We ran HSE06 hybrid DFT on MgMnO3 (Cmcm) (on the lattice of MgVO3) and found that its computed band gap E<sub>g</sub> is 2.58 eV. When orthorhombic Ba<sub>3</sub>Co (Cmmm, no. 65) is calculated with HSE06 hybrid DFT, the computed band gap E<sub>g</sub> is 0.00 eV. When WTa5Ag2 (P-4m2) is calculated with HSE06 hybrid DFT, the computed band gap E<sub>g</sub> is 0.00 eV. When orthorhombic GaB<sub>2</sub>P<sub>3</sub> (Imm2, no. 44) is calculated with HSE06 hybrid DFT, the computed band gap E<sub>g</sub> is 1.17 eV. We ran TPSSh on cubic Ga<sub>4</sub>As<sub>3</sub>Bi (P-43m, no. 215) and found that its computed band gap E<sub>g</sub> is 0.00 eV. When tetragonal Sr<sub>2</sub>CuMnO<sub>3</sub>Se (P4/nmm, no. 129) is calculated with HSE03, the computed band gap E<sub>g</sub> is 0.00 eV. We ran HSE06+D3(BJ) on triclinic PtPdSe<sub>3</sub>S (P-1, no. 2) (ordered P-1 structure with 42% unlike-atom pairs) (remark: doubtful: the cells may differ in a second way, such as a distortion that only some of them made, so their differences needn't come from the stated change) and found that its computed band gap E<sub>g</sub> is 0.39 eV. When hexagonal Zr<sub>2</sub>Ir<sub>2</sub>InAl (P-6m2, no. 187) is calculated with HSE06 hybrid DFT, the computed band gap E<sub>g</sub> is 0.00 eV. We ran HSE06 hybrid DFT on rhombohedral Ta<sub>2</sub>W<sub>3</sub>Mo<sub>2</sub> (R-3m, no. 166) (+1% (0001) biaxial strain) and found that its computed band gap E<sub>g</sub> is 0.00 eV. When monoclinic Li<sub>2</sub>CdTe<sub>2</sub> (P2<sub>1</sub>/m, no. 11) (at 1 GPa) is calculated with DFT (PBEsol), the computed band gap E<sub>g</sub> is 1.11 eV. When tetragonal MgAu<sub>5</sub>Ag<sub>2</sub> (I4/mmm, no. 139) (+1.5% (100) biaxial strain) is calculated with MS-B86bl, the computed band gap E<sub>g</sub> is 0.00 eV. When monoclinic Al<sub>2</sub>SSe<sub>2</sub> (Cc, no. 9) (uniaxial strain ∥ [001]: +1%) is calculated with GLLB-SC, the computed band gap E<sub>g</sub> is 4.80 eV. We ran HSE06+D3 on orthorhombic SeO<sub>2</sub> (Pmc2<sub>1</sub>, no. 26) and found that its computed band gap E<sub>g</sub> is 5.18 eV. When CsPbBr3 (P4/mbm) (-1% uniaxial strain along [100]) is calculated with WC, the computed band gap E<sub>g</sub> is 1.87 eV. When orpiment (As<sub>2</sub>S<sub>3</sub>) (P2<sub>1</sub>/c, no. 14) (uniaxial strain ∥ [001]: -2.4%) is calculated with HSE06+D3(BJ), the computed band gap E<sub>g</sub> is 2.73 eV. Measurements on unstrained As2S3 (orpiment, P21/c) find a band gap of 2.6 eV (approximate). We ran r2SCAN meta-GGA on cubic FeNbF<sub>6</sub> (Fm-3m, no. 225) (at 6 GPa) (remark: doubtful: the run may have ended in a false, metastable or unconverged electronic or spin state) and found that its computed band gap E<sub>g</sub> is 0.00 eV. We ran HSE06 hybrid DFT on orthorhombic NbP (Pnma, no. 62) and found that its computed band gap E<sub>g</sub> is 0.00 eV. Measurements on NbP (non-centrosymmetric tetragonal, I41md) find a band gap of 0 eV (metallic, no gap). We ran HSE06 hybrid DFT on NbV2W9 (Immm) and found that its computed band gap E<sub>g</sub> is 0.00 eV. When tetragonal OCl<sub>2</sub> (I4<sub>1</sub>/amd, no. 141) (at 2 GPa) is calculated with HSE06+D3, the computed band gap E<sub>g</sub> is 2.97 eV. We ran DFT (PBEsol) on monoclinic ZrTiAg<sub>8</sub> (C2/m, no. 12) and found that its computed band gap E<sub>g</sub> is 0.00 eV. When tetragonal Pt<sub>4</sub>NiCd (P4/mmm, no. 123) is calculated with MS-B86bl, the computed band gap E<sub>g</sub> is 0.00 eV. When BaFe2As4O14 (C2/c) is calculated with PBEsol+DMFT (remark: not the ground state), the computed band gap E<sub>g</sub> is 3.77 eV. We ran HSE06 hybrid DFT on rhombohedral GeSnSTe (R3m, no. 160) and found that its computed band gap E<sub>g</sub> is 0.71 eV. When rhodplumsite (Rh<sub>3</sub>Pb<sub>2</sub>S<sub>2</sub>) is calculated with TPSS, the computed band gap E<sub>g</sub> is 0.00 eV. We ran DFT (PBEsol) on trigonal Nb<sub>2</sub>RhCu<sub>3</sub>Al<sub>2</sub> (P3m1, no. 156) and found that its computed band gap E<sub>g</sub> is 0.00 eV. When tetragonal Sr<sub>2</sub>Sc<sub>2</sub>O<sub>5</sub> (P4/mmm, no. 123) (-0.75% (100) biaxial strain) is calculated with mBJ, the computed band gap E<sub>g</sub> is 4.10 eV. We ran HSE06 hybrid DFT on tetragonal Ti<sub>4</sub>O<sub>5</sub> (I4/m, no. 87) (uniaxially strained by +3% along [001], zero transverse strain) and found that its computed band gap E<sub>g</sub> is 0.00 eV. We ran DFT (PBEsol) on tetragonal Gd<sub>2</sub>InO<sub>2</sub> (I4/mmm, no. 139) and found that its computed band gap E<sub>g</sub> is 0.00 eV. We ran LDA (VWN) on trigonal ZrSnPtSe<sub>6</sub> (P3m1, no. 156) (+3% (0001) biaxial strain) and found that its computed band gap E<sub>g</sub> is 0.00 eV. When monoclinic ZrGe<sub>2</sub>Si<sub>3</sub>N<sub>8</sub> (Pm, no. 6) is calculated with HSE06@PBE, the computed band gap E<sub>g</sub> is 3.81 eV. When antifluorite Mg<sub>2</sub>Ge (Fm-3m, no. 225) (uniaxially strained by +2% along [001], zero transverse strain) is calculated with mTASK, the computed band gap E<sub>g</sub> is 0.90 eV. In experiments on unstrained Mg2Ge (antifluorite, Fm-3m), the band gap is 0.54 eV (298 K, indirect). When orthorhombic MgAuSn<sub>2</sub> (Cmcm, no. 63) is calculated with HSEsol, the computed band gap E<sub>g</sub> is 0.00 eV.